| compound | space group | case | functional | remark | result | measured |
|---|---|---|---|---|---|---|
| magnesium manganese iron oxide (Mg2MnFe2O5) | P1 | - | PBE+U | - | magnetic moment 0.0 μB per atom | - |
| cubic perovskite BaTiO3 | - | -3% biaxial strain in the (111) plane, other dimensions held | PET-MAD-S 1.6 (machine-learned potential) | - | energy relative to the unstrained cell 32.58 meV/atom; mean in-plane stress, positive in tension -14.63 GPa | - |
| CaMgAsBr | Pmm2 | at 1 GPa | SCAN | - | computed smallest direct gap 1.726 eV | - |
| ordered Sn0.5Si0.5SeF | Pmn21 | - | rev-vdW-DF2 | - | volume 23 Å³ per atom | - |
| hafnium niobium nitride (HfNb2N3) | I4/mmm | on the lattice of HfZr2N3 | DFT-r2SCAN | - | density of states within about 0.2 eV of the Fermi level 0.371 states/eV per atom | - |
| Tl2Y2S3O | Pm | -1% biaxial strain in the (001) plane | DFT-PBEsol | - | hole mass (harmonic mean over directions) 0.399 m_e; energy relative to the unstrained cell 1.800 meV/atom; mean in-plane stress, positive in tension -1.153 GPa | - |
| ordered In0.5Ga0.5Te | I222 | - | RPBE | - | volume 33 Å³ per atom | - |
| intermetallic MoCoAl10 | R-3 | - | MACE-MPA-0 (machine-learned potential) | - | volume 15 Å³ per atom | - |
| bismuth manganese iron oxide (Bi2MnFeO6) | R3 | - | SevenNet-l3i5 (machine-learned potential) | without LO-TO splitting | highest zone-center phonon 479 cm⁻¹ | - |
| zinc tin sulfide (ZnSnS3) | R3c | - | PET-OMat-S+D3(BJ) (machine-learned potential) | - | energy relative to the P3m1 structure 17.73 meV/atom | - |
| γ-P3N5 | - | -2.4% uniaxial strain along [001] | DFT-PBEsol | - | lowest optical phonon at the zone centre (negative if imaginary) 257.6 cm⁻¹; mean electronic relative permittivity 5.428; long-wavelength refractive index (mean over directions) 2.330 | - |
| ordered PbHf0.5Ti0.5O3 | Fm-3m | -2.25% biaxial strain in the (001) plane | DFT-PBEsol | - | volume 13 Å³ per atom | - |
| ordered Sn1.5Ge0.5SiN4 | Pm | -1.6% biaxial strain in the (010) plane | DFT-PBE | - | lattice constant a 8.232 Å; lattice constant b 3.229 Å; lattice constant c 8.296 Å; density 5.167 g/cm³; mean distance to the nearest neighbour 1.836 Å; shortest distance from Si to its first shell of neighbours 1.716 Å | - |
| open-framework Si (Si24) | Cmcm | -3% biaxial strain in the (100) plane | r²SCAN+rVV10 | - | volume 21 Å³ per atom | unstrained Si (Fd-3m): volume = 20.02 Å³/atom (298 K, diffraction) |
| ZrPt3S4Se4 | P2/m | - | DFT-HSE06 | - | computed band gap 0.6 eV | - |
| BiSb3Se2Te4 | - | 2D form, +1% uniaxial strain along a shortest lattice vector | DFT-PBEsol | - | transverse strain in the plane -0.240 % | - |